Computed values

| Formula | Symmetry | Case | Functional | Remark | Result | experimental value |
|---|---|---|---|---|---|---|
| BaRhAg2In4 | R-3m | (11-20) surface, 9.2 Å film | DFT (r2SCAN) | - | ⟨d_NN⟩ 2.864 Å; vertical distance between the film's topmost and bottommost nuclei 7.604 Å; smallest interatomic separation 2.681 Å | - |
| orthorhombic CaTiO3 | Pnma | Bi substituting for Ti, 1 in 8 | hybrid DFT (HSE06) | doubtful | total magnetic moment per cell 0.500 Bohr magnetons; max. atomic spin moment m_s 0.088 Bohr magnetons | - |
| lacunar spinel V4GaSe8 | F-43m | - | r²SCAN+D3(BJ) | - | theoretical band gap 0.0 eV | band gap = 0.17 eV (cubic lacunar spinel, single crystal, 300 K, infrared reflectivity) |
| La3Zn2 | I4/mmm | Gd substituting for La (13-fold site), 1 in 15 | hybrid DFT (HSE06) | - | electronic density of states near the Fermi level (within about 0.4 eV) 0.736 states/eV per atom; degree of spin polarisation around E_F 3.39 %; total magnetic moment per cell 7.218 Bohr magnetons; max. atomic spin moment m_s 7.463 Bohr magnetons | - |